{"formula": "tetragonal Ru₉MoNb₂", "sg": "P4/mmm, no. 123", "case": "under 4 GPa pressure", "xc": "WC", "near-Fermi-level density of states (DOS, window half-width ≈ 0.4 eV) [states/eV per atom]": 1.021}
{"formula": "trigonal GePbCSn", "sg": "P3m1, no. 156", "xc": "GGA-PBEsol", "ρ_calc [g/cc]": 7.746, "mean nearest-neighbour distance [Å]": 2.361, "cell parameter a [Å]": 3.481, "unit cell dimension c [Å]": 8.387, "average distance from the Pb site to its first coordination shell [Å]": 2.400}
{"formula": "tetragonal Sn₂HfBa₃O₉", "sg": "P4/mmm, no. 123", "case": "uniaxial strain ε = -1% along [110]", "xc": "GGA-PBEsol", "mean transverse strain ε_trans [%]": 0.250}
{"formula": "orthorhombic ZnCd₂Te₃", "sg": "Imm2, no. 44", "xc": "GGA-PBE", "minimum optical phonon frequency ω_min at the Γ point (imaginary modes negative) [cm-1]": 37.62}
{"formula": "monoclinic MnCdO₂", "sg": "C2/m, no. 12", "case": "uniaxial strain ε = +0.8% along [100]", "xc": "PBE+U", "remark": "doubtful", "net spin moment [μ_B/atom]": 0.00}
{"formula": "Ni3Sn4", "sg": "C2/m", "case": "+0.8% biaxial strain in the (010) plane", "xc": "GGA-PBEsol", "distance from Ni to its farthest first-shell neighbor [Å]": 2.754, "strain perpendicular to the (010) plane [%]": -0.802}
{"formula": "rock salt zirconium nitride", "sg": "Fm3̄m, no. 225", "case": "+0.75% (001) biaxial strain", "xc": "PET-MAD-S 1.6 (machine-learned potential)", "energy difference ΔE with respect to the unstrained lattice [meV per atom]": 2.237, "mean biaxial stress (tension positive) [GPa]": 3.808}
{"formula": "rhombohedral TiMg₂GeO₆", "sg": "R3, no. 146", "xc": "LAK", "electron effective mass m* [m₀]": 1.66}
{"formula": "orthorhombic Re₂LuSiC", "sg": "Cmcm, no. 63", "case": "with the lattice vectors of LaRe₂SiC", "xc": "GGA-PBEsol", "near-Fermi-level density of states (DOS, window half-width ≈ 0.2 eV) [states/eV per atom]": 0.482}
{"formula": "TaNbC2", "sg": "P-6m2", "case": "+2% uniaxial strain along [11-20]", "xc": "GGA-PBEsol", "near-Fermi-level density of states (DOS, window half-width ≈ 0.2 eV) [states/eV per atom]": 0.433, "average vF [10⁵ m/s]": 6.099, "tension-positive uniaxial stress [GPa]": 0.796}
{"formula": "tetragonal scandium tantalate", "sg": "P4̄m2, no. 115", "xc": "B3LYP", "calculated direct gap Eg,dir [eV]": 4.621}
{"formula": "WHf2SiO8", "sg": "P3", "case": "on the lattice of WGe2SiO8", "xc": "rev-vdW-DF2", "mean nearest-neighbour distance [Å]": 1.794, "average distance from the Hf site to its first coordination shell [Å]": 1.942}
{"formula": "hexagonal CaKCO₃F", "sg": "P6̄m2, no. 187", "case": "+2% (0001) biaxial strain", "xc": "vdW-DF-cx", "remark": "doubtful", "harmonic average of the effective mass of holes over crystal directions [m₀]": 1.553}
{"formula": "cubic ScAlO₃", "sg": "Pm3̄m, no. 221", "experimental value": "ScAlO3 (Pnma): volume = 9.30 Å³/atom (diffraction)", "xc": "PET-OMat-S (machine-learned potential)", "V/N [Å³ per atom]": 9.7}
{"formula": "Hf5C2N3", "sg": "I4/mmm", "xc": "PET-OMat-S (machine-learned potential)", "minimum optical phonon frequency ω_min at the Γ point (imaginary modes negative) [cm-1]": 87.14}
{"formula": "Tl3ClBr2", "sg": "P-6m2", "xc": "GGA-PBEsol", "cell parameter a [Å]": 4.424, "unit cell dimension c [Å]": 11.98, "ρ_calc [g/cc]": 6.614, "mean nearest-neighbour distance [Å]": 3.225}
{"formula": "rhombohedral ordered MnZr₀.₅Ti₀.₅O₃", "sg": "R3, no. 146", "case": "+3.6% (0001) biaxial strain", "xc": "rigid-ion Morse (force field)", "remark": "not the ground state", "V/N [Å³ per atom]": 12.3}
{"formula": "HgZn2PSb", "sg": "P4mm", "xc": "GGA-PBE", "V/N [Å³ per atom]": 25.3}
{"formula": "cubic AlV₆P", "sg": "Pm3̄, no. 200", "xc": "DFT-LDA", "near-Fermi-level density of states (DOS, window half-width ≈ 0.2 eV) [states/eV per atom]": 1.378}
{"formula": "tetragonal erbium niobate", "sg": "I4̄m2, no. 119", "case": "+4.5% (001) biaxial strain", "xc": "GGA-PBEsol", "V/N [Å³ per atom]": 14.9}
{"formula": "monoclinic Al₃Ag", "sg": "C2/m, no. 12", "case": "initialized in the C2/m phase", "xc": "PBE+D3(BJ)", "remark": "doubtful: it includes the strain energy of another functional's geometry", "heat of formation [eV/atom]": 0.00}
{"formula": "WC-type molybdenum mononitride", "sg": "P6̄m2, no. 187", "case": "+1.5% (0001) biaxial strain", "experimental value": "unstrained MoN (P63mc): band gap = 0 eV (a metal, no gap)", "xc": "GGA-PBE", "calculated band gap [eV]": 0.00}
{"formula": "rhombohedral SnTiCd₂O₆", "sg": "R3, no. 146", "case": "-0.8% (0001) biaxial strain", "xc": "r²SCAN", "cell parameter a [Å]": 5.344, "unit cell dimension c [Å]": 15.09, "ρ_calc [g/cc]": 6.506, "mean nearest-neighbour distance [Å]": 2.023, "minimum first-shell distance around O [Å]": 1.914, "distance from O to its farthest first-shell neighbor [Å]": 2.397}
{"formula": "rock salt indium nitride", "case": "-0.75% (001) biaxial strain", "xc": "MACE-MPA-0 (machine-learned potential)", "minimum optical phonon frequency ω_min at the Γ point (imaginary modes negative) [cm-1]": 178.0}
{"formula": "TiSi5C5Sn", "sg": "Pm", "xc": "GGA-PBE", "near-Fermi-level density of states (DOS, window half-width ≈ 0.4 eV) [states/eV per atom]": 0.242}
{"formula": "monoclinic NiPdPt₂Si₄", "sg": "Pm, no. 6", "case": "-0.5% (010) biaxial strain", "xc": "DFT-LDA", "distance from Pt to its farthest first-shell neighbor [Å]": 2.841, "strain perpendicular to the (010) plane [%]": 0.564}
{"formula": "AgCl", "sg": "F-43m", "case": "+2% uniaxial strain along [110]", "experimental value": "unstrained AgCl (Fm-3m): smallest direct gap = 5.15 eV (single crystal, direct transition at zone centre)", "xc": "HSE06@PBE", "calculated direct gap Eg,dir [eV]": 2.712}
{"formula": "monoclinic MgCaTe₄", "sg": "P2₁/c, no. 14", "xc": "GGA-PBE", "heat of formation [eV/atom]": -0.79}
{"formula": "rhombohedral ordered Cs₀.₅K₀.₅Cl₀.₅I₀.₅", "sg": "R3m, no. 160", "xc": "GGA-PBE", "minimum optical phonon frequency ω_min at the Γ point (imaginary modes negative) [cm-1]": 48.49, "average high-frequency dielectric constant": 2.598, "polarization-averaged long-wavelength refractive index": 1.612, "Δn (ne − no)": 0.000}
{"formula": "hexagonal ZnMnSe₂", "sg": "P6̄m2, no. 187", "xc": "MACE-MPA-0 (machine-learned potential)", "arithmetic mean of the Voigt and Reuss shear moduli [GPa]": 12.72, "Hill-averaged Young's modulus [GPa]": 35.23, "C11 [GPa]": 77.41, "C12 [GPa]": 65.78, "C13 [GPa]": 31.90, "C33 [GPa]": 62.38}
{"formula": "rhombohedral ordered AlP₀.₅Sb₀.₅", "sg": "R3m, no. 160", "case": "with the lattice vectors of Ga₂PSb", "xc": "HSE", "calculated direct gap Eg,dir [eV]": 1.152}
{"formula": "monoclinic ordered Zr₀.₅Ti₀.₅Cu", "sg": "Cm, no. 8", "case": "+1% strain along the [001] axis, no transverse cell relaxation", "xc": "GGA-PBEsol", "net spin moment [μ_B/atom]": 0.03}